DFT results

When unstrained Na2TiO3 (phase not stated) is measured, the density is 3.19 g/cm³.
Task: estimate the GGA-PBEsol result for Na2TiO3 in C2/c, no. 15 (uniaxial [001] strain of +1%).
Answer: lattice constant a 5.298 Å, lattice constant b 9.177 Å, lattice constant c 11.01 Å, density 3.574 g/cm³, mean distance to the nearest neighbour 2.072 Å and shortest distance from Ti to its first shell of neighbours 1.972 Å

Task: estimate the GGA-PBEsol result for W3MoGeSi7 in Imm2 (+2.4% biaxial strain in the (001) plane).
Answer: lattice constant a 4.660 Å, lattice constant b 9.322 Å, lattice constant c 7.804 Å, density 8.979 g/cm³, mean distance to the nearest neighbour 2.576 Å and shortest distance from W to its first shell of neighbours 2.602 Å

Task: estimate the GGA-PBEsol result for ZrTaC2 in R-3m.
Answer: lattice constant a 3.209 Å, lattice constant c 15.80 Å, density 10.47 g/cm³ and mean distance to the nearest neighbour 2.254 Å

Task: estimate the r²SCAN result for TiPtSiGe in Pmc21.
Answer: lattice constant a 3.377 Å, lattice constant b 6.476 Å, lattice constant c 5.890 Å, density 8.860 g/cm³, mean distance to the nearest neighbour 2.501 Å and shortest distance from Pt to its first shell of neighbours 2.423 Å

Q: What does GGA-PBEsol give for Ga7N2P3As2 in Imm2, no. 44?
A: The lattice constant a is 3.716 Å, the lattice constant b is 3.717 Å, the lattice constant c is 36.32 Å, the density is 5.025 g/cm³ and the mean distance to the nearest neighbour is 2.230 Å.

Task: estimate the GGA-PBEsol result for Fe2OSe in Cmmm (+2% biaxial strain in the (001) plane).
Answer: lattice constant a 5.532 Å, lattice constant b 5.548 Å, lattice constant c 3.448 Å, density 6.485 g/cm³, mean distance to the nearest neighbour 2.121 Å and shortest distance from Fe to its first shell of neighbours 1.959 Å

Experimentally, BaAg2SnS4 (I222) has a = 6.885, b = 7.122, c = 8.136 Å (single crystal, single-crystal X-ray diffraction, on the paper's own axes) and a density of 4.994 g/cm³ (orthorhombic, directly measured density).
Q: What does GGA-PBE give for BaAg2SnS4 in I222, no. 23?
A: The lattice constant a is 6.851 Å, the lattice constant b is 7.366 Å, the lattice constant c is 8.312 Å, the density is 4.751 g/cm³, the mean distance to the nearest neighbour is 2.553 Å and the shortest distance from S to its first shell of neighbours is 2.430 Å.

Q: What does PBE+D3(BJ) give for As4P3Cl3 in Pc?
A: The lattice constant a is 3.679 Å, the lattice constant b is 9.961 Å, the lattice constant c is 13.30 Å, the density is 3.481 g/cm³, the mean distance to the nearest neighbour is 2.313 Å and the β of the conventional cell is 102.5 °.

Task: estimate the GGA-PBEsol result for HfSiC2 in R3m, no. 160 (ε_biax = +1.5% in the (0001) plane).
Answer: lattice constant a 3.332 Å, lattice constant c 66.06 Å, density 7.236 g/cm³, mean distance to the nearest neighbour 1.979 Å, shortest distance from Hf to its first shell of neighbours 2.091 Å and longest distance from Hf to its first shell of neighbours 2.208 Å

Task: estimate the GGA-PBEsol result for TaNb3N4 in P-6m2 (+1.5% uniaxial strain along [0001]).
Answer: lattice constant a 5.849 Å, lattice constant c 2.903 Å, density 9.957 g/cm³, mean distance to the nearest neighbour 2.219 Å, shortest distance from Nb to its first shell of neighbours 2.224 Å and longest distance from Nb to its first shell of neighbours 2.235 Å

Measurements on unstrained SiO2 (amorphous, fused quartz glass) find a density of 2.2 g/cm³ (293 K).
Q: What does GGA-PBEsol give for SiO2 in Ima2 (-2% uniaxial strain along [100])?
A: The lattice constant a is 9.665 Å, the lattice constant b is 8.740 Å, the lattice constant c is 5.165 Å, the density is 1.829 g/cm³, the mean distance to the nearest neighbour is 1.615 Å and the shortest distance from O to its first shell of neighbours is 1.609 Å.

Experimentally, As (Cmce) has a = 3.65, b = 11, c = 4.47 Å (diffraction, on the paper's own axes). Experimentally, As (arsenolamprite, Cmce) at ambient pressure has a density of 5.577 g/cm³ (X-ray density).
Task: estimate the PBE+D3(BJ) result for arsenolamprite (As) (2 GPa).
Answer: lattice constant a 3.737 Å, lattice constant b 10.65 Å, lattice constant c 4.147 Å, density 6.030 g/cm³, mean distance to the nearest neighbour 2.484 Å and shortest distance from As to its first shell of neighbours 2.484 Å

Q: What does GGA-PBE give for SmCoCu4Sn in Pnma, no. 62?
A: The lattice constant a is 8.395 Å, the lattice constant b is 4.950 Å and the lattice constant c is 10.56 Å.

Experiment gives unstrained MgGeO3 (ilmenite, R-3) a density of 4.97 g/cm³.
Q: What does r²SCAN give for MgGeO3 in R32, no. 155 (ε_biax = +1.6% in the (11-20) plane)?
A: The lattice constant a is 5.038 Å, the lattice constant c is 13.56 Å, the density is 4.911 g/cm³, the mean distance to the nearest neighbour is 1.931 Å, the shortest distance from Mg to its first shell of neighbours is 1.976 Å and the longest distance from Mg to its first shell of neighbours is 2.223 Å.

Q: What does GGA-PBE give for Ti2NbAlC2 in P3m1, no. 156 (9 GPa)?
A: The lattice constant a is 3.061 Å, the lattice constant c is 18.37 Å, the density is 5.338 g/cm³, the mean distance to the nearest neighbour is 2.220 Å, the shortest distance from Al to its first shell of neighbours is 2.797 Å and the longest distance from Al to its first shell of neighbours is 3.061 Å.

Task: estimate the DFT-LDA result for Fe4Co3Pd in Im-3m, no. 229 (uniaxial [111] strain of +1.5%).
Answer: lattice constant a 5.659 Å, density 9.288 g/cm³, mean distance to the nearest neighbour 2.440 Å, shortest distance from Fe to its first shell of neighbours 2.440 Å, longest distance from Fe to its first shell of neighbours 2.481 Å and mean transverse strain -0.381 %

Measurements on Pd (Fm-3m) at ambient pressure find a density of 12.02 g/cm³ (wrought metal). Measurements on Pd (fcc, Fm-3m) at ambient pressure find a = 3.891 Å (powder, 298 K, X-ray diffraction).
Task: estimate the r²SCAN result for fcc Pd (6 GPa).
Answer: lattice constant a 3.873 Å, density 12.17 g/cm³, mean distance to the nearest neighbour 2.739 Å, shortest distance from Pd to its first shell of neighbours 2.739 Å, longest distance from Pd to its first shell of neighbours 2.739 Å and change in volume -2.913 %

Q: What does GGA-PBE give for ordered Sc0.6Ga0.4N in I4/mmm, no. 139 (ε_biax = -1.2% in the (001) plane)?
A: The lattice constant a is 3.103 Å, the lattice constant c is 22.36 Å, the density is 5.312 g/cm³, the mean distance to the nearest neighbour is 2.194 Å, the shortest distance from Sc to its first shell of neighbours is 2.194 Å and the longest distance from Sc to its first shell of neighbours is 2.318 Å.

Task: estimate the GGA-PBE result for KGdCr2O6 in P4/mmm, no. 123 (ε_biax = -4.5% in the (001) plane).
Answer: lattice constant a 3.692 Å, lattice constant c 7.822 Å, density 6.174 g/cm³, mean distance to the nearest neighbour 2.027 Å, shortest distance from Cr to its first shell of neighbours 1.865 Å and longest distance from Cr to its first shell of neighbours 2.038 Å

Task: estimate the PBE+D3(BJ) result for CdZnP2S6 in C2, no. 5 (ε_biax = -1% in the (001) plane).
Answer: lattice constant a 5.997 Å, lattice constant b 10.39 Å, lattice constant c 6.741 Å, density 3.572 g/cm³, mean distance to the nearest neighbour 2.148 Å and shortest distance from Zn to its first shell of neighbours 2.541 Å

Q: What does GGA-PBEsol give for CrZrCN in R3m, no. 160 (remark: not the ground state)?
A: The lattice constant a is 3.142 Å, the lattice constant c is 14.60 Å, the density is 6.753 g/cm³, the mean distance to the nearest neighbour is 2.136 Å, the shortest distance from C to its first shell of neighbours is 2.077 Å and the longest distance from C to its first shell of neighbours is 2.282 Å.

Task: estimate the GGA-PBE result for Cr3SiO8 in Pmmm (+0.8% uniaxial strain along [001]).
Answer: lattice constant a 2.843 Å, lattice constant b 6.236 Å, lattice constant c 6.315 Å, density 4.629 g/cm³, mean distance to the nearest neighbour 1.866 Å and shortest distance from O to its first shell of neighbours 1.835 Å

Q: What does GGA-PBEsol give for PtAgCu4 in Pm, no. 6 (ε_biax = +0.5% in the (001) plane)?
A: The lattice constant a is 4.447 Å, the lattice constant b is 2.752 Å, the lattice constant c is 6.389 Å, the density is 11.88 g/cm³, the mean distance to the nearest neighbour is 2.548 Å and the shortest distance from Pt to its first shell of neighbours is 2.598 Å.

Q: What does GGA-PBEsol give for TiV2NbO8 in Pm, no. 6 (uniaxial [001] strain of +1.5%)?
A: The lattice constant a is 5.802 Å, the lattice constant b is 3.830 Å, the lattice constant c is 8.891 Å, the density is 3.115 g/cm³, the mean distance to the nearest neighbour is 1.845 Å and the shortest distance from Nb to its first shell of neighbours is 1.839 Å.